Computed values

HSE06 gives LaTaN3 (P21/c) a calculated direct band gap of 1.54 eV.
HSE06 gives yttrium hafnate pyrochlore a calculated direct band gap of 4.80 eV and a calculated electronic band gap Eg with SOC included of 4.72 eV.
HSE06 gives Zn2MgTe3 (Cc) a calculated direct band gap of 2.52 eV.
HSE06 predicts that magnesium zirconium trioxide (MgZrO3) (R-3) has a calculated direct band gap of 6.25 eV and a calculated electronic band gap Eg with SOC included of 6.23 eV.
r2SCAN+rVV10 predicts that calcium hydride iodide (CaHI) (P4/nmm) has a calculated direct band gap of 3.87 eV.
HSE06 predicts that wurtsalt ZrZnN2 (P3m1) has a calculated direct band gap of 3.94 eV.
HSE06 gives HfGeO4 (I41/a) a calculated direct band gap of 6.36 eV and a calculated electronic band gap Eg with SOC included of 6.20 eV.
HSE06 predicts that pyrochlore LHO (Fd-3m) has a calculated direct band gap of 5.98 eV.
r2SCAN predicts that AlGeTe3 (P-31m) has a calculated direct band gap of 1.52 eV.
HSE06 predicts that GaCa3As3 (Pnma) has a calculated direct band gap of 1.03 eV and a calculated electronic band gap Eg with SOC included of 0.95 eV.
HSE06 predicts that In2MgGeN4 (I-42m) has a calculated direct band gap of 1.95 eV and a calculated electronic band gap Eg with SOC included of 1.94 eV.
HSE06 gives In3GaN4 (Cm) a calculated direct band gap of 1.01 eV and a calculated electronic band gap Eg with SOC included of 1.01 eV.
HSE06 gives Si2Se (Cmcm) a calculated direct band gap of 0.50 eV.
r2SCAN+rVV10 predicts that CuSrSF (P4/nmm) has a calculated direct band gap of 2.09 eV. When CuSrSF (P4/nmm) is measured, the band gap is 3.1 eV.
HSE06 predicts that Cu2BaO2 (I4_1/amd) has a calculated direct band gap of 2.58 eV.
HSE06 predicts that Ga2CaSb2O7 (R32) has a calculated direct band gap of 4.53 eV and a calculated electronic band gap Eg with SOC included of 4.25 eV.